NiCu (I41/amd), +1.5% biaxial strain in the (001) plane by WC => computed band gap 0.00 eV
ZrGe2SiO8 (Immm) by AM05 (remark: doubtful: it includes the strain energy of another functional's geometry) => energy relative to the Cmm2 ordering 9.939 meV atom⁻¹
Se (C2/m), at 4.5 GPa by PBE+D3(BJ) => volume 20.7 Å³/atom; vs experimental value: Se (P21/c) at ambient pressure: volume = 29.81 Å³/atom (299 K, diffraction)
ordered Sc0.5Al0.5N (R-3m), +2% biaxial strain in the (11-20) plane, other dimensions held by TPSS (remark: doubtful) => electron band mass 0.38 mₑ
SiC (P-6m2) by PW91 => electronic DOS in a window of about ±0.2 eV centered on the Fermi energy 0.295 states/eV per atom, Fermi velocity averaged over the Fermi surface 10.71 10⁵ m/s, structural energy difference relative to the P63mc form 1338 meV atom⁻¹
hcp Ni (P63/mmc) by DFT-PBE => K0 195 GPa; vs experimental value: Ni (fcc, Fm-3m): bulk modulus = 177.3 GPa
Cd2SbBr (P3m1), on the lattice of Cd2AsBr by LAK => computed band gap 0.00 eV
Li2CdZnP2 (R3m), +2% biaxial strain in the (0001) plane by HSE06@PBE => computed band gap 1.64 eV
magnesiochromite (MgCr2O4), -1.6% uniaxial strain along [111] by DFT-PBEsol (remark: not the ground state) => magnetization M 0.86 Bohr magnetons per atom
wurtzite AlAs (P63mc) by DFT (LDA) => shear modulus (VRH average) 39.67 GPa, isotropic Young's modulus in the Voigt–Reuss–Hill (VRH) scheme 101.3 GPa, elastic modulus C11 134.6 GPa, elastic modulus C12 53.17 GPa, elastic modulus C13 38.37 GPa; vs experimental value: AlAs (F-43m): shear modulus = 42.4 GPa, Young's modulus = 116 GPa
ordered Sn1.5Ge0.5C (P63mc) by PET-OMat-S (machine-learned potential) => lowest optical phonon frequency at Γ (imaginary shown as negative) 32.21 cm^-1
HfZrSi2O8 (I-4), -2% uniaxial strain along [001] by DFT-PBEsol (remark: doubtful) => electron band mass 6.26 mₑ